DFT results

## Cu2ZnSiSe2S2 (Pc, monoclinic)
HSE06 results
V/N: 20 Å^3/atom

## Sc3IrO6 (R-3, rhombohedral)
r2SCAN results
V/N: 12 Å^3/atom

## Rh2VTe2 (Pbam, orthorhombic)
r2SCAN+rVV10 results
V/N: 20 Å^3/atom

## Ba2Zn3Ga5 (P-4m2, tetragonal)
r2SCAN+rVV10 results
V/N: 22 Å^3/atom

## Cd30OTe24Se6 (Cm, monoclinic), spin-restricted
r2SCAN+rVV10 results
V/N: 33 Å^3/atom

## SrRh3Sb2 (C2/m, monoclinic)
PBEsol results
V/N: 20 Å^3/atom

## Ca2Zn(PO4)2 (P-1, triclinic)
r2SCAN results
V/N: 13 Å^3/atom

## IrSbSe4 (C2/m)
r2SCAN+rVV10 results
V/N: 24 Å^3/atom

## DyNiZn (P-62m)
r2SCAN results
V/N: 17 Å^3/atom

## Cd2ZnSe3 (Imm2)
r2SCAN results
V/N: 27 Å^3/atom

## In3AlAs4 (I-42m, tetragonal)
r2SCAN results
V/N: 27 Å^3/atom

## DyCoSn (Pnma)
r2SCAN+rVV10 results
V/N: 21 Å^3/atom
experiment: volume 20.26 Å³/atom (diffraction)

## BaZnBiSb (I4/mmm)
r2SCAN+rVV10 results
V/N: 31 Å^3/atom

## BaHgHf7O16 (R3, rhombohedral)
r2SCAN0 results
V/N: 12 Å^3/atom

## HfZr2Se6 (P-3m1, trigonal)
HSE06+D3 results
V/N: 24 Å^3/atom

## Ta4NbW4 (I4/mmm)
r2SCAN results
V/N: 17 Å^3/atom